PBE0@PBE predicts that As2BaGa2 (P21/c) has a calculated VBM–CBM gap of 2.28 eV.
PBEsol predicts that a Mg_In center (next to 4 Ag, 2 Cu and 6 In) in Ag3Cu3In2 (Pmm2) (12.5% Mg substitution) has a near-Fermi-level density of states (DOS, window half-width ≈ 0.4 eV) of 0.294 states/eV per atom.
PBEsol predicts that the (110) facet of CoFe2Pd (P4/mmm) (5.7 Å thick) has a near-Fermi-level density of states (DOS, window half-width ≈ 0.2 eV) of 0.694 states/eV per atom and a max. atomic spin moment ms of 2.939 Bohr magnetons.
r2SCAN predicts that Co3Cu (P-6m2) has a near-Fermi-level density of states (DOS, window half-width ≈ 0.4 eV) of 0.815 states/eV per atom, a spin polarisation of the electronic states near the Fermi level of -66.82 % and a max. atomic spin moment ms of 1.918 Bohr magnetons.
optB86b-vdW predicts that GeSiSn (P3m1) (remark: doubtful) has a near-Fermi-level density of states (DOS, window half-width ≈ 0.2 eV) of 0.040 states/eV per atom.
SevenNet-l3i5 (machine-learned potential) gives the (0001) facet of Fe6Ge4Li (R-3m) (6.4 Å thick) a surface energy of 1.44 J m-2.
PET-MAD-S 1.6 (machine-learned potential) gives Ruddlesden–Popper KLaO4Ti a cell volume per atom of 14.2 Å3/atom. Experiment gives KLaO4Ti (P4/nmm) a volume of 14.20 Å³/atom (298 K, diffraction).
PBEsol gives AuCu3Sn4 (P-3m1) a cell volume per atom of 19.3 Å3/atom.